Calculated properties

α-alane (AlH3) was studied in hybrid DFT (HSE06), where its calculated energy gap equals 3.46 eV. As measured, it has an optical gap of 3.72 eV (powder, UV-vis diffuse reflectance absorption edge).
Within hybrid DFT (HSE06), PtS2 (platinum disulfide) (No. 58) is found to have a calculated energy gap of 0.00 eV. In the lab, PtS2 (P-3m1) shows a band gap of 0.95 eV.
Within hybrid DFT (HSE06), MgF2 (magnesium fluoride) (No. 141) is found to have a calculated energy gap of 9.45 eV. When MgF2 (P42/mnm) is measured, the band gap is 12.2 eV.
Within r2SCAN+rVV10, RbHg2AsBr2 (P-4m2) is found to have a calculated energy gap of 0.62 eV.
CaY2H4O2 (C2/m) was studied in DFT (r2SCAN), where its calculated energy gap equals 2.69 eV.
mohite (dicopper tin trisulfide) was studied in hybrid DFT (HSE06), where its calculated energy gap equals 0.58 eV.
Within rev-vdW-DF2, Ca2Sn2S3I2 (No. 164) is found to have a calculated energy gap of 0.79 eV.
Within hybrid DFT (HSE06), Pb2WO5 (No. 9) is found to have a calculated energy gap of 3.55 eV. When Pb2WO5 (C2/m) is measured, the band gap is 3.9 eV (powder, UV/Vis reflectance absorption edge).